PtAg3Ga4 [#146]; DFT-PBEsol; atomic volume: 16 Å^3/atom
ordered Si2.5Ge1.5C [#160]; MACE-MPA-0 (machine-learned potential); lowest optical phonon frequency at Γ (imaginary shown as negative): 54.70 cm^-1
In2GaSe2S [#156], P = 1 GPa; HSE06+D3 (remark: doubtful: the cell may not be fully relaxed); atomic volume: 26 Å^3/atom
ErTiSi [#129], (110) biaxial strain, ε = +1.6%; HSEsol; net magnetization: 1.4 Bohr magnetons per atom
Nb2SiC [P63/mmc]; PBEsol+DMFT; highest long-lived on-site d-electron moment in the paramagnetic (PM) phase: 0.000 μB; largest equal-time local magnetic moment of any d shell: 1.686 μB; quasiparticle mass renormalisation: 1.058
KYZnCl6 [#149]; DFT (LDA) (remark: doubtful: it includes the strain energy of another functional's geometry); E_f: -2.0 eV atom⁻¹
Ba2Sc2O5 [Pbam], at 8 GPa; RS-DDH; calculated minimum direct band gap: 4.954 eV; median optical excitation energy: 10.78 eV
CaNi2Pd2Al6 [Amm2]; DFT-HSE06 (remark: doubtful: it includes the strain energy of another functional's geometry); E_f: -0.7 eV atom⁻¹
HfSn2S2Se4 [#8]; vdW-DF-cx (remark: doubtful); hole effective mass m_h* harmonically averaged over directions: 0.456 m_0
Pd2Co8Ni [C2/m]; DFT-PBEsol; net magnetization: 1.3 Bohr magnetons per atom
TaCoGe [#216]; DFT-HSE06; calculated E_gap: 1.8 eV
Cr3Ir [Pm-3n]; DFT-r2SCAN; atomic volume: 12 Å^3/atom; vs expt.: volume = 12.71 Å³/atom (diffraction)